{"formula": "ordered Ge0.5Si0.5C", "sg": "No. 115", "xc": "DFT-PBEsol", "remark": "without LO-TO splitting", "ω_max(Γ) [cm⁻¹]": 783}
{"formula": "BaAuP", "sg": "P63/mmc", "xc": "DFT-PBEsol", "remark": "without LO-TO splitting", "ω_max(Γ) [cm⁻¹]": 214}
{"formula": "cadmium dichloride", "sg": "No. 166", "case": "+2.4% uniaxial strain along [11-20]", "xc": "PBE+D3(BJ)", "remark": "without LO-TO splitting", "ω_max(Γ) [cm⁻¹]": 222}
{"formula": "HgZnAs", "sg": "F-43m", "xc": "PET-OMat-S (machine-learned potential)", "remark": "without LO-TO splitting", "ω_max(Γ) [cm⁻¹]": 80}
{"formula": "β-brass (CuZn)", "sg": "No. 221", "case": "+2% biaxial strain in the (111) plane", "xc": "DFT (r2SCAN)", "remark": "without LO-TO splitting", "ω_max(Γ) [cm⁻¹]": 215}
{"formula": "LaAl6", "sg": "Pm-3m", "xc": "MACE-MPA-0 (machine-learned potential)", "remark": "without LO-TO splitting", "ω_max(Γ) [cm⁻¹]": 466}
{"formula": "BaCd2P2", "sg": "No. 164", "xc": "DFT-PBEsol", "remark": "without LO-TO splitting", "ω_max(Γ) [cm⁻¹]": 258, "experiment": "highest zone-centre phonon = 262 cm⁻¹ (powder, Raman)"}
{"formula": "AgNi", "sg": "No. 164", "xc": "PET-OMat-S (machine-learned potential)", "remark": "without LO-TO splitting", "ω_max(Γ) [cm⁻¹]": 253}
{"formula": "antifluorite dilithium selenide", "case": "+2% uniaxial strain along [111]", "xc": "DFT-PBEsol", "remark": "without LO-TO splitting", "ω_max(Γ) [cm⁻¹]": 350}
{"formula": "rhombohedral tetraaluminium tricarbide", "case": "+1% biaxial strain in the (0001) plane", "xc": "DFT-PBEsol", "remark": "without LO-TO splitting", "ω_max(Γ) [cm⁻¹]": 862, "experiment": "Al4C3 (R-3m): highest zone-centre phonon = 864 cm⁻¹ (the highest of six Raman-active modes, at room temperature, by Raman spectroscopy, on a powder)"}
{"formula": "hcp Mg", "sg": "P63/mmc", "xc": "DFT-PBEsol", "remark": "without LO-TO splitting", "ω_max(Γ) [cm⁻¹]": 260, "experiment": "highest zone-centre phonon = 7.23 THz (hcp, 290 K, Γ3+ mode, from force-constant fit to measured phonon data)"}
{"formula": "BaMg4", "sg": "No. 139", "xc": "RPBE", "remark": "without LO-TO splitting", "ω_max(Γ) [cm⁻¹]": 213}
{"formula": "YGa2", "sg": "P6/mmm", "xc": "PET-OMAD-S (machine-learned potential)", "remark": "without LO-TO splitting", "ω_max(Γ) [cm⁻¹]": 275}
{"formula": "InAuPdCu", "sg": "No. 156", "xc": "SevenNet-0 (machine-learned potential)", "remark": "without LO-TO splitting", "ω_max(Γ) [cm⁻¹]": 187}
{"formula": "wulfenite (lead molybdenum oxide)", "xc": "DFT-PBEsol", "remark": "without LO-TO splitting", "ω_max(Γ) [cm⁻¹]": 860, "experiment": "highest zone-centre phonon = 876 cm⁻¹ (tetragonal wulfenite, powder, Raman spectroscopy)"}
{"formula": "K2CaF4", "sg": "No. 139", "xc": "DFT-PBEsol", "remark": "without LO-TO splitting", "ω_max(Γ) [cm⁻¹]": 455}